DFT results

Crystal; Space group; measured; Method; Result
SrCO3; No. 62; volume = 12.84 Å³/atom (diffraction); DFT (PBE); volume 14.9 Å³ per atom
Sn4Cu3CaO12; No. 204; -; r2SCAN meta-GGA; "density 6.62 g/cm³; energy above competing phases 30 meV/atom; cohesive energy 4.71 eV/atom"